ordered Zr0.5Ti2.5N2 [C2/m]; DFT (r2SCAN); modulus of rigidity: 120 GPa; tensile modulus: 304 GPa
Ga2Te3 [Cc]; the study of doping limits (r2SCAN+rVV10, against HSE06's band edges); n-type dopability limit below the conduction-band minimum (CBM): 0.20 eV; p-type pinning energy relative to the VBM: -0.24 eV
Ba3(AsO4)2 [R-3m]; DFT (r2SCAN); mass density: 5.57 g/cm3; E_hull (compound itself excluded from the hull): -171 meV/atom; atomisation energy per atom: 5.18 eV per atom; vs measured: density 5.6 g/cm³ (trigonal)
ordered Cs0.75Rb0.25O2 [I-42m]; DFT (r2SCAN); modulus of rigidity: 3 GPa; tensile modulus: 8 GPa
SrO3 [Aea2], Rb on Sr's site; the study of a defect (r2SCAN, against HSE06's band edges, with one trapped carrier's self-interaction removed); ΔH_f of the defect at E_F = E_VBM + E_g/2 in its most favorable growth limit: -0.17 eV
perovskite SrIrO3 [Pnma]; DFT (r2SCAN); bulk modulus B: 189 GPa; vs measured: bulk modulus 187.1 GPa
NdNi2Al5 [Immm]; DFT (r2SCAN); modulus of rigidity: 67 GPa; tensile modulus: 166 GPa
Cu2SiTe2S [Imm2]; r2SCAN+rVV10, for its lowest face; surface energy γ: 0.28 J/m2; ionization potential of the surface: 4.92 eV
zircon-type DyAsO4, germanium replacing arsenic; the study of a defect in HSE06 (with r2SCAN's lattice and size correction) (remark: 4f levels left out); defect acceptor charge transition level (CTL) relative to E_V from the HSE06 hybrid functional: 1.13 eV; deepest defect level from the nearest band edge (HSE06): 1.13 eV
Mo3B2 [P4/mbm], (211) surface; DFT (r2SCAN); E_vac − E_F: 4.42 eV
Y2CuTe [Cmcm]; r2SCAN+rVV10; ΔH_f: -0.88 eV per atom
Ti2MoAu [P4/mmm]; DFT (r2SCAN); mass density: 9.94 g/cm3; E_hull (compound itself excluded from the hull): -34 meV/atom; atomisation energy per atom: 4.98 eV per atom; N(E_F): 0.79 per eV per atom
Y15Ag16SbSe32 [P1], (1-11) surface; DFT (PBEsol); surface energy γ: 0.52 J/m2
Ti5Te8 [C2/m], (31-2) surface; DFT (r2SCAN); surface energy γ: 0.39 J/m2
BaBi2O4 [C2/m]; hybrid DFT (HSE06); calculated minimum direct energy gap: 3.74 eV
CaNb2O6 [Pbcn]; r2SCAN+U, scaled to measurement; E_em(Mn²⁺) from r²SCAN+U: 1.95 eV
Al2CS [Pna21], (001) surface; DFT (r2SCAN) (remark: may be polar); surface energy γ: 1.55 J/m2
Ca2GeO4 [Pbam]; DD-r2SCANH with spin-orbit coupling; smallest vertical gap relative to the band gap E_g, both from DD-r2SCANH: 0.10 eV
AlWO4 [C2/m], neutral oxygen-site vacancy, O-rich regime; DFT (r2SCAN); E_f: 6.05 eV
GeAs4Se8 [F-43m], (311) surface; r2SCAN+rVV10; surface energy γ: 0.30 J/m2
AuZn7Ge8As12P4 [P1]; DFT (r2SCAN); calculated bandgap energy: 0.00 eV
TiMoAs2 [Pmc21]; DFT (r2SCAN); modulus of rigidity: 86 GPa; tensile modulus: 215 GPa
Rb16K7PbRh8Cl48 [Cm]; DFT (r2SCAN) (remark: the magnetic order is undecided); net magnetic moment μ: 0.01 Bohr magnetons per atom
Sr3GaN3 [P63/m]; DFT (r2SCAN); bulk modulus B: 67 GPa
Hg2CdTe2Se [Imm2]; r2SCAN+rVV10; modulus of rigidity: 13 GPa; tensile modulus: 37 GPa
Ti6ZnGa [Pm-3], (110) surface; DFT (r2SCAN); surface energy γ: 2.15 J/m2
Al7C3N3 [P63mc]; DFT (r2SCAN); mass density: 3.08 g/cm3; E_hull (compound itself excluded from the hull): 110 meV/atom; atomisation energy per atom: 5.56 eV per atom; N(E_F): 0.10 per eV per atom; vs measured: density 3.046 g/cm³
La2Mn3ZnGe4 [P-4m2], (001) surface; DFT (r2SCAN); surface energy γ: 1.14 J/m2
Li2Ga3SbO8 [R-3m], (01-12) surface; DFT (r2SCAN); ionization potential: 6.12 eV
PdV2O6 [P-1], (010) surface; DFT (r2SCAN); ionization potential: 6.85 eV
NaGeNbO5 [P21/c], (100) surface; r2SCAN+rVV10 (remark: about 1.5 eV less on a face of like energy); depth of the conduction band minimum below the vacuum level in semilocal DFT: 5.77 eV; semi-local DFT ionization potential (IP): 9.54 eV
CsNaTe [P4/nmm]; hybrid DFT (HSE06); calculated minimum direct energy gap: 2.89 eV